DFT results

At the DFT-PBE level, TaVN2 (No. 44) shows a mass density of 10.92 g cm⁻³, an average nearest-neighbor distance of 2.143 angstrom, a lattice constant a of 2.878 angstrom, a lattice constant b of 5.556 angstrom, a c lattice constant of 4.945 angstrom and an average distance from the V site to its 6 nearest neighbors of 2.157 angstrom.

At the DFT-PBEsol level, La2NiSiSe6 (No. 123) shows a mass density of 6.372 g cm⁻³, an average nearest-neighbor distance of 2.549 angstrom, a lattice constant a of 4.766 angstrom, a c lattice constant of 9.621 angstrom and an average distance from the Se site to its 2 nearest neighbors of 2.390 angstrom.

According to DFT-PBEsol, MgHg2Se3 (Immm) has a mass density of 8.208 g cm⁻³, an average nearest-neighbor distance of 2.766 angstrom, a lattice constant a of 4.002 angstrom, a lattice constant b of 5.544 angstrom, a c lattice constant of 12.08 angstrom and an average distance from the Hg site to its 6 nearest neighbors of 2.844 angstrom.

At the DFT (r2SCAN) level, Pb2HfSnO6 (No. 12) shows a mass density of 9.793 g cm⁻³, an average nearest-neighbor distance of 2.177 angstrom, a lattice constant a of 9.990 angstrom, a lattice constant b of 5.791 angstrom, a c lattice constant of 5.824 angstrom and a β angle of the conventional unit cell of 125.6 °.

According to DFT-PBEsol, YLi2B2C (I4/mmm) has a mass density of 3.013 g cm⁻³, an average nearest-neighbor distance of 1.928 angstrom, a lattice constant a of 3.525 angstrom, a c lattice constant of 12.10 angstrom and an average distance from the Li site to its 4 nearest neighbors of 2.366 angstrom.

At the DFT-PBEsol level, MnZn3 (Pm-3m) (remark: not the ground state) shows a mass density of 7.995 g cm⁻³, an average nearest-neighbor distance of 2.642 angstrom, a lattice constant a of 3.736 angstrom and an average distance from the Mn site to its 12 nearest neighbors of 2.642 angstrom. Measurements on MnZn3 (Pm-3m) find a = 3.86 Å (diffraction).

According to rev-vdW-DF2, Ge2As2O5 (No. 164) has a mass density of 5.248 g cm⁻³, an average nearest-neighbor distance of 2.212 angstrom, a lattice constant a of 3.270 angstrom, a c lattice constant of 12.82 angstrom and an average distance from the As site to its 6 nearest neighbors of 2.250 angstrom.

At the DFT (LDA) level, Pt5SbSi (No. 123) shows a mass density of 16.98 g cm⁻³, an average nearest-neighbor distance of 2.533 angstrom, a lattice constant a of 3.930 angstrom, a c lattice constant of 7.128 angstrom and an average distance from the Sb site to its 12 nearest neighbors of 2.856 angstrom.